Calculations on Be (P63/mmc) ((10-10) biaxial strain, ε = -0.75%) with r²SCAN yield a V/N of 7.8 Å³/atom. Measurements on unstrained Be (P63/mmc) find a volume of 8.11 Å³/atom (diffraction).
Calculations on BiLi3 (Fm-3m) (with the lattice vectors of Li3Sb) with HSE06@PBE yield a theoretical band gap Eg of 0.86 eV. As measured, unstrained BiLi3 (Fm-3m) has a band gap of 0.7 eV (thermal gap).